DFT results

Tersoff (force field) run on trigonal GeSi5 (P-3m1, no. 164), uniaxial [0001] strain of +1% finished: lowest optical-branch frequency at the BZ center (negative for an imaginary mode) = 64.66 1/cm
r²SCAN+D3(BJ)-ATM+SOC run on triclinic C4H20B4Cl2N2O6 (P-1, no. 2), under 3 GPa pressure finished: atomic volume = 8.0 Å3/atom
HSE06+D3 run on triclinic C8H12N4 (P-1, no. 2), uniaxial [001] strain of -1.2% finished: a = 5.330 Å, cell parameter along the b axis = 6.106 Å, length of lattice vector c = 7.403 Å, crystal density = 1.208 g/cc, mean NN distance = 1.143 Å, shortest C nearest-neighbour distance = 1.088 Å; vs experiment: C8H12N4 (P-1): a = 5.422, b = 6.157, c = 7.628 Å (183 K, X-ray diffraction, on the paper's own axes)
r²SCAN run on PdAuSn2 (P-3m1), at 2 GPa finished: atomic volume = 21.0 Å3/atom
HSE run on rhombohedral Nb4AlC2 (R-3m, no. 166) finished: calculated E_gap = 0.00 eV
PET-OMAD-S (machine-learned potential) run on orthorhombic In5N2Sb3 (Imm2, no. 44), uniaxial [010] strain of +1.6% finished: strain energy per atom = 1.324 meV per atom, uniaxial tensile stress (negative in compression) = 1.160 GPa
PET-MAD-S 1.6 (machine-learned potential) run on monoclinic Pb2Sn3HgTe6 (C2/m, no. 12), uniaxial [010] strain of -2.4% finished: atomic volume = 32.6 Å3/atom
GGA-PBEsol run on orthorhombic Co6Li2CdSi3 (Cmmm, no. 65) (remark: doubtful: the average over energy may be far from the value at the Fermi level itself, and can even change the other way) finished: electronic density of states near the Fermi level (within about 0.4 eV) = 0.695 states/eV per atom